First-principles data

We ran HSE06 on KSbO<sub>3</sub> (space group No. 227) and found that its calculated smallest direct band-gap energy E<sub>g</sub>,dir is 3.52 eV.
We ran HSE06 on TaOF<sub>3</sub> (space group No. 82) and found that its calculated smallest direct band-gap energy E<sub>g</sub>,dir is 6.27 eV.
When BeLi<sub>3</sub>F<sub>5</sub> (space group No. 4) is calculated with r2SCAN, the calculated smallest direct band-gap energy E<sub>g</sub>,dir is 8.65 eV.
When Sc2Hf5O13 (space group P1) is calculated with HSE06, the calculated smallest direct band-gap energy E<sub>g</sub>,dir is 5.63 eV.
We ran HSE06 on HgLiBr<sub>3</sub> (space group No. 62) and found that its calculated smallest direct band-gap energy E<sub>g</sub>,dir is 3.31 eV.
When Tl<sub>4</sub>RbBr<sub>5</sub> (space group No. 12) is calculated with r2SCAN, the calculated smallest direct band-gap energy E<sub>g</sub>,dir is 2.97 eV.
When Hf2Se3S3 (space group Pm) is calculated with HSE06, the calculated smallest direct band-gap energy E<sub>g</sub>,dir is 1.29 eV.
When FeSi-type OsSi (space group No. 198) is calculated with HSE06, the calculated smallest direct band-gap energy E<sub>g</sub>,dir is 1.19 eV. As measured, it has a band gap of 0.34 eV (direct).
We ran HSE06 on Mg<sub>2</sub>NBr (space group No. 166) and found that its calculated smallest direct band-gap energy E<sub>g</sub>,dir is 3.29 eV.
When YAlB2O6 (space group C2/c) is calculated with HSE06, the calculated smallest direct band-gap energy E<sub>g</sub>,dir is 7.83 eV.
We ran HSE06 on KGaS2 (space group I-42d) and found that its calculated smallest direct band-gap energy E<sub>g</sub>,dir is 3.71 eV.
We ran HSE06 on SnBi<sub>2</sub>Se<sub>4</sub> (space group No. 166) and found that its calculated smallest direct band-gap energy E<sub>g</sub>,dir is 0.74 eV.
When Nb<sub>2</sub>O<sub>2</sub>BrF<sub>5</sub> (space group No. 1) is calculated with HSE06, the calculated smallest direct band-gap energy E<sub>g</sub>,dir is 2.95 eV.
We ran HSEsol on Cu<sub>2</sub>CsICl<sub>2</sub> (space group No. 11) and found that its calculated smallest direct band-gap energy E<sub>g</sub>,dir is 3.50 eV, its calculated electronic band gap E<sub>g</sub> with SOC included is 3.43 eV, its density ρ is 4.45 g/cm^3 and its energy relative to the most stable decomposition products is -13 meV atom⁻¹.
When RhSeI (space group No. 156) is calculated with HSE06, the calculated smallest direct band-gap energy E<sub>g</sub>,dir is 1.38 eV and the calculated electronic band gap E<sub>g</sub> with SOC included is 0.28 eV.
We ran r2SCAN on Ge3Si7O20 (space group I-4) and found that its calculated smallest direct band-gap energy E<sub>g</sub>,dir is 5.82 eV.
We ran r2SCAN on chalcopyrite-type SnZnP<sub>2</sub> and found that its calculated smallest direct band-gap energy E<sub>g</sub>,dir is 1.25 eV. Measurements on it find a band gap of 1.45 eV (chalcopyrite, 300 K, direct, undoped).
We ran HSE06 on SnLi<sub>2</sub>SiS<sub>4</sub> (space group No. 121) and found that its calculated smallest direct band-gap energy E<sub>g</sub>,dir is 2.58 eV.
When rock-salt RbCl is calculated with r2SCAN, the calculated smallest direct band-gap energy E<sub>g</sub>,dir is 5.55 eV. When it is measured, the band gap is 8.5 eV (rock salt, mostly low-temperature values).
When Pb<sub>4</sub>InCs<sub>2</sub> (space group No. 97) is calculated with HSE06, the calculated smallest direct band-gap energy E<sub>g</sub>,dir is 1.11 eV.
We ran HSE06 on BaSiN<sub>2</sub> (space group No. 15) and found that its calculated smallest direct band-gap energy E<sub>g</sub>,dir is 3.67 eV, its density ρ is 4.95 g/cm^3 and its energy relative to the most stable decomposition products is 139 meV atom⁻¹. In the lab, BaSiN2 (Cmce) shows a band gap of 4.1 eV (powder, diffuse reflectance).
When ThCeN<sub>3</sub> (space group No. 12) is calculated with HSE06, the calculated smallest direct band-gap energy E<sub>g</sub>,dir is 1.21 eV.
When m-HfO<sub>2</sub> is calculated with PBE, the calculated smallest direct band-gap energy E<sub>g</sub>,dir is 4.11 eV. When HfO2 (P21/c) is measured, the smallest direct gap is 5.61 eV (monoclinic, powder, 300 K, diffuse reflectance).
When Cu<sub>3</sub>K<sub>3</sub>Si<sub>2</sub>O<sub>7</sub> (space group No. 155) is calculated with HSE06, the calculated smallest direct band-gap energy E<sub>g</sub>,dir is 4.02 eV.